We ran DFT-PBE on Zr2Ga3Al3 [I-4m2] (-0.8% biaxial strain in the (001) plane) and found that its computed band gap is 0.0 eV.
When a sheet of In2SeS (+1% uniaxial strain in its plane, at right angles to a shortest lattice vector) is calculated with PBEsol+D3 (remark: doubtful), the hole mass (harmonic mean over directions) is 2.988 m_e.
When CoZn2O3 [Cm] is calculated with rigid-ion Morse (force field), the volume is 12 Å³ per atom.
When InGaAl2N4 [P-42m] (+2% uniaxial strain along [100]) is calculated with DFT-PBE, the volume is 12 Å³ per atom.
We ran PBE+D3(BJ) on WMoS2Se2 [P-6m2] (+0.5% uniaxial strain along [1-100]) and found that its mean electron mass is 0.63 electron masses.
When hexagonal MoAs [P6<sub>3</sub>/mmc] is calculated with DFT-PBEsol (remark: doubtful: it includes the strain energy of another functional's geometry), the energy of formation is -0.2 eV per atom.
When monoclinic Ni<sub>2</sub>CoHfSi<sub>4</sub> [Pm] is calculated with DFT-PBE, the computed band gap is 0.0 eV.
We ran SCAN on GeBiSbS4 [R3m] (remark: doubtful: it includes the strain energy of another functional's geometry) and found that its energy of formation is -0.2 eV per atom.
When trigonal TaSiC<sub>2</sub> [P3m1] (12% unlike-species pairs, P3m1 ordering) is calculated with RPBE, the density of states within about 0.4 eV of the Fermi level is 0.220 states/eV per atom.
We ran DFT-PBE on CuAu-ordered In<sub>0.5</sub>Ga<sub>0.5</sub>P (remark: without LO-TO splitting) and found that its top optical phonon is 326 cm⁻¹. Experimentally, In0.5Ga0.5P (alloy, F-43m) has a highest zone-centre phonon of 372 cm⁻¹ (infrared transmission).
When trigonal TaWTiC<sub>3</sub> [P3m1] is calculated with DFT-PBEsol, the volume is 10 Å³ per atom.
When Ga2PN [Ima2] (Ima2 order) is calculated with DFT (LDA), the energy relative to the P-4m2 order is 18.32 meV/atom.